First-principles data

DFT (r2SCAN) predicts that In4Al2PN5 (space group P3m1) has a formation enthalpy of -0.3 eV per atom.
DFT (PBEsol) predicts that Nb2Ru3Co (space group R-3m) (on the lattice of Nb2Fe3Co) has a density of electronic states g(E) within roughly 0.2 eV on either side of the Fermi level of 0.988 states/eV per atom.
PET-MAD-S 1.6 (machine-learned potential) gives Pt2Ge2TeS (space group P21) a bulk modulus of 126 GPa.
vdW-DF gives GeHfO4 (space group Cmmm) a lowest zone-centre optic mode frequency (negative when imaginary) of 127.1 cm-1.
r²SCAN+D3(BJ)-ATM+SOC gives barium orthovanadate (Ba3V2O8) (space group R-3m) an average volume per atom of 16 A^3/atom. Experimentally, it has a volume of 15.70 Å³/atom (diffraction).
r²SCAN+D3(BJ)-ATM gives MgP4O8 (space group P-1) a formation enthalpy of -1.5 eV per atom.
DFT (PBEsol) predicts that Zn2HgMgTe3Se (space group Cm) has a hole effective mass (harmonic mean over directions) of 0.188 mₑ, a VRH shear modulus G of 17.72 GPa, an E_Hill of 47.16 GPa, a maximum zone-centre vibrational frequency of the computational cell of 285.5 cm-1, a MgHgZn2Se4–MgHgZn2Te4 mixing energy (I-42m endmembers as reference) of 7.350 meV/atom and an isotropic Poisson ratio (VRH) of 0.330.
hybrid DFT (HSE06) predicts that Be2Zn3S3Te2 (space group R3m) has an average electron effective mass of 0.23 mₑ.
rVV10 predicts that InScS3 (space group Cmc2_1) has a lowest zone-centre optic mode frequency (negative when imaginary) of 45.10 cm-1.
DFT (PBEsol) predicts that HfMnF6 (space group P-1) has a density of 4.201 g/cm³, an average nearest-neighbor distance ⟨dNN⟩ of 2.012 angstrom, a cell parameter a of 5.789 angstrom, a unit-cell edge length b of 5.790 angstrom, a c of 5.790 angstrom and a mean distance d_avg of the 6 nearest atoms from the Hf site of 2.000 angstrom. In experiments on HfMnF6 (Fm-3m), the density is 4.25 g/cm³ (X-ray density, X-ray powder diffraction).
vdW-DF2 predicts that Zn4MgS3Se2 (space group R3m) has an average volume per atom of 24 A^3/atom.
PET-OMAD-S (machine-learned potential) gives zinc fluorozirconate (ZnZrF6) (space group R-3) (+1.6% uniaxial deformation along [0001], cell otherwise fixed) a strain-induced change in total energy of 1.090 meV/atom and a longitudinal stress in uniaxial tension (+) or compression (−) of 0.478 GPa.
DFT (r2SCAN) predicts that InKCs2Cl4 (space group P2/m) has a maximum zone-centre vibrational frequency of the computational cell of 144.8 cm-1.
DFT-LDA predicts that CsKZnSiTe4 (space group I222) has a bulk modulus of 24 GPa.
r²SCAN+D3(BJ) predicts that orthorhombic copper metagermanate (-0.5% strain applied along the [010] axis) (remark: not the ground state) has an average volume per atom of 12 A^3/atom. Experiment gives unstrained CuGeO3 (Pmma) a volume of 11.98 Å³/atom (diffraction).
HSE12 gives L12 Au3Pt (space group Pm-3m) a calculated bandgap of 0.0 eV.
DFT (PBEsol) predicts that Gd2BaO3 (space group P-3m1) (remark: not the ground state) has a formation enthalpy of -2.9 eV per atom.
DFT (r2SCAN) predicts that Li2AgAuTiS4 (space group I222) has a density of 4.386 g/cm³, an average nearest-neighbor distance ⟨dNN⟩ of 2.392 angstrom, a cell parameter a of 5.818 angstrom, a unit-cell edge length b of 5.961 angstrom, a c of 10.80 angstrom and an average distance d_avg from Ag to the 4 nearest atoms of 2.545 angstrom.
hybrid DFT (HSE06) predicts that Zn3Mg2Se2Te3 (space group R3m) has an average volume per atom of 28 A^3/atom.
BEEF-vdW predicts that Al6Co4NbTa (space group I4/mmm) (+0.5% isotropic strain within the (100) plane) has a density of electronic states g(E) within roughly 0.4 eV on either side of the Fermi level of 0.544 states/eV per atom, a strain-induced change in total energy of 0.527 meV/atom and an avg. in-plane stress (+ = tension) of 1.421 GPa.
DFT (r2SCAN) predicts that Co8MoCr (space group P4/m) (remark: doubtful; without LO-TO splitting) has a top zone-centre optical mode of 261 cm-1.
GAM gives δ-SnAu (-1% strain applied along the [0001] axis) an average volume per atom of 26 A^3/atom. In experiments on unstrained SnAu (P63/mmc), the volume is 22.35 Å³/atom (diffraction).
DFT (PBEsol) gives aluminum orthoarsenate (AlAsO4) (space group I-4) (+1% isotropic strain within the (001) plane) an average volume per atom of 17 A^3/atom. In experiments on unstrained AlAsO4 (P3121), the volume is 13.61 Å³/atom (173 K, diffraction).
rVV10 gives BaIn2Cl2Br2 (space group C2/m) an average electron effective mass of 0.51 mₑ.
PET-OMat-S (machine-learned potential) predicts that CsRbLi4BiSb (space group Pmm2) has an average volume per atom of 32 A^3/atom.
DFT (r2SCAN) gives Al2In2N3Sb (space group Cm) a formation enthalpy of -0.4 eV per atom.
DFT (r2SCAN) predicts that Al2In4As3Sb3 (space group P3m1) (lattice parameters set to In4Al2P3Sb3 values) has a lowest zone-centre optic mode frequency (negative when imaginary) of 24.92 cm-1.
AK13 gives Al3GaIn2P6 (space group P-4m2) an average electron effective mass of 0.39 mₑ.
hybrid DFT (HSE06) gives Ag2SbAlSe4 (space group I-4) (remark: without LO-TO splitting) a top zone-centre optical mode of 331 cm-1.
r²SCAN+rVV10 gives SnPbS2 (space group Amm2) an average volume per atom of 25 A^3/atom.
DFT (PBEsol) predicts that SnPtMgLi (space group F-43m) has an electron-phonon coupling parameter of 0.324 and an electron mean free path at 300 K of 13.85 nm.
MS2 predicts that Na2PH (space group I4mm) has a hole effective mass (harmonic mean over directions) of 0.620 mₑ.